## double perovskite caesium silver indium bromide
hybrid DFT (HSE06) results
calculated direct band gap: 1.28 eV
calculated SOC-corrected band gap: 1.26 eV
measured: optical gap 2.36 eV (powder, diffuse reflectance)

## orthorhombic Cs2O2 (caesium peroxide) (Immm)
hybrid DFT (HSE06) results
calculated direct band gap: 3.28 eV
calculated SOC-corrected band gap: 3.22 eV

## AuAsAt (P-1)
hybrid DFT (HSE06) results
calculated direct band gap: 1.17 eV
calculated SOC-corrected band gap: 0.67 eV
calculated min. direct gap (incl. SOC): 0.98 eV

## orthorhombic SrGeOS2 (P212121)
hybrid DFT (HSE06) results
calculated direct band gap: 4.39 eV
calculated SOC-corrected band gap: 4.39 eV
measured: band gap 3.9 eV (298 K, UV-vis diffuse reflectance)